1. cubic Sc₂GeSe₄ (space group Fd3̄m, No. 227): HSE formation energy -1.40 eV per atom
2. MgV3N (space group Pm-3m), on the lattice of MgTi3N: GGA-PBEsol magnetic moment 0.37 μB per atom
3. tetragonal Y₂BiN₂ (space group I4/mmm, No. 139): revTPSS density of states within about 0.2 eV of the Fermi level 0.903 states/eV per atom
4. orthorhombic MnFe₈Pt (space group Cmmm, No. 65): GGA-PBEsol density of states within about 0.2 eV of the Fermi level 0.912 states/eV per atom, spin polarisation near the Fermi level 33.85 %, largest spin moment on one atom 2.907 μB
5. monoclinic CBr4 (space group C2/c), at 4 GPa: HSE06+D3(BJ) electron effective mass 1.56 electron masses
6. tetragonal CO₂ (space group P4₂/mnm, No. 136), at 4 GPa: SevenNet-0+D3(BJ) (machine-learned potential) shear modulus (Hill average) 10.27 GPa, Young's modulus (Hill average) 27.69 GPa, elastic constant C11 39.91 GPa, elastic constant C12 38.16 GPa, elastic constant C13 15.25 GPa, elastic constant C33 56.15 GPa; vs measured: CO2 (solid, Pa-3) at ambient pressure: Young's modulus = 13.12 GPa (80 K)
7. monoclinic Cu₂HgGeSe₃Te (space group Cm, No. 8): r²SCAN calculated band gap 0.00 eV
8. cubic Co₄N (space group Pm3̄m, No. 221), +2.25% biaxial strain in the (001) plane: PBEsol+SOC density of states within about 0.2 eV of the Fermi level 1.367 states/eV per atom, largest spin moment on one atom 1.921 μB, largest orbital moment on one atom, in size 0.151 μB; vs measured: Co4N (Pm-3m): ordered moment = 1.43 μB (film, for Co, 300 K, XMCD)
9. trigonal KTlBiH (space group P3m1, No. 156), on the lattice of KInBiH: r2SCAN+D3(BJ) (remark: doubtful: so small a gap may close between the k-points) calculated band gap 0.05 eV
10. Sr2MnNbO6 (space group Fm-3m), started as Fm-3m: SOGGA (remark: doubtful) formation energy -2.72 eV per atom
11. trigonal HgMg₂S₂Te (space group P3m1, No. 156), +0.5% uniaxial strain along [0001]: r²SCAN mean transverse strain -0.146 %
12. cubic KTaO₃: HSE volume 12.7 Å³ per atom; vs measured: volume = 12.69 Å³/atom (298 K, diffraction)
13. tetragonal RuCoCuAl (space group P4mm, No. 99): GGA-PBEsol (remark: without LO-TO splitting) highest zone-center phonon 322 cm⁻¹
14. tetragonal CoRu₈ (space group I4/mmm, No. 139): GFN1-xTB (tight binding) lowest optical phonon at the zone centre (negative if imaginary) 108.3 cm⁻¹
15. Ga4In3P5As2 (space group R3m), +3% biaxial strain in the (0001) plane: r²SCAN strain normal to the (0001) plane -1.416 %
16. Ti2FeCoNi2GaAl (space group Pmm2): SevenNet-0 (machine-learned potential) formation energy -0.60 eV per atom
17. CoNi4 (space group R-3m), -1.2% uniaxial strain along [0001]: r2SCAN-L magnetic moment 0.86 μB per atom
18. trigonal CaTiSeO₆ (space group P3̄1c, No. 163): PBEsol+DMFT largest lasting moment of a d shell in the paramagnet 0.000 μB, largest instantaneous moment of a d shell 1.142 μB
19. tetragonal O (space group P4₂/mnm, No. 136), at 6 GPa: LDA+SOC largest spin moment on one atom 0.783 μB, largest orbital moment on one atom, in size 0.001 μB
20. tetragonal Y₆Al₃O₂ (space group I4/mmm, No. 139): r²SCAN elastic constant C33 100.5 GPa, elastic constant C44 22.70 GPa, Poisson's ratio (Hill average) 0.302, longitudinal speed of sound in a polycrystal 5.188 km/s, transverse speed of sound in a polycrystal 2.763 km/s, elastic Debye temperature 320.9 K
21. A15 V₃Co, -1% biaxial strain in the (110) plane: HSE calculated band gap 0.00 eV
22. orthorhombic Pd₃CoPtNi₇ (space group Pmm2, No. 25), on the lattice of Fe3CoPtNi7: PBEsol+DMFT largest lasting moment of a d shell in the paramagnet 1.499 μB, largest instantaneous moment of a d shell 1.842 μB, mass enhancement of the quasiparticles 2.623
23. trigonal PdRu₆Sn₄ (space group P3m1, No. 156), at 9 GPa: AM05+SOC magnetic moment 0.00 μB per atom
24. orthorhombic FeMoO₄ (space group Cmcm, No. 63), on the lattice of CuMoO4: GGA-PBEsol magnetic moment 0.67 μB per atom
25. orthorhombic Sr₂CrO₃H (space group Immm, No. 71): r²SCAN (remark: not the ground state) density of states within about 0.2 eV of the Fermi level 0.088 states/eV per atom, spin polarisation near the Fermi level 100 %, shear modulus (Hill average) 76.03 GPa, Young's modulus (Hill average) 188.2 GPa, largest spin moment on one atom 2.338 μB, Poisson's ratio (Hill average) 0.237
26. tetragonal Ag₂PbSiO₄ (space group I4̄, No. 82): r²SCAN volume 14.4 Å³ per atom
27. BeMg2SeTe2 (space group Imm2), -1.2% biaxial strain in the (010) plane: r²SCAN volume 26.9 Å³ per atom
28. monoclinic CuGeS₃ (space group P2₁/m, No. 11): MS0 density of states within about 0.2 eV of the Fermi level 0.273 states/eV per atom
29. rhombohedral HfTiFe₃P₂ (space group R3m, No. 160): r²SCAN formation energy -0.54 eV per atom
30. tetragonal LiO₄Cl (space group P4₂/nmc, No. 137): MACE-MPA-0 (machine-learned potential) lowest optical phonon at the zone centre (negative if imaginary) -49.44 cm⁻¹
31. monoclinic HgCN₂ (space group P2₁/c, No. 14), at 2 GPa: HSE calculated smallest direct gap 3.223 eV
32. TaTiRu2 (space group P4/mmm): HSE density of states within about 0.2 eV of the Fermi level 0.523 states/eV per atom, mean Fermi velocity 5.256 10⁵ m/s